Simulation summary

Crystal	Symmetry	System	Functional	Theoretical electronic band gap [eV]	experimental value
HSi3	P-3m1, No. 164	2D sheet, 2 layers	WC	0.81	-
matlockite-type BaFI	P4/nmm, No. 129	-	HSE06@PBE	4.82	-
Nb2W3Mo2	C2/m	-	DFT (PBEsol)	0.00	-
ordered Al0.25In0.75P	P-43m, No. 215	-	DFT (PBEsol)	0.98	Al0.25In0.75P (alloy, P63mc): band gap = 2.05 eV (nanostructure, 300 K, cathodoluminescence)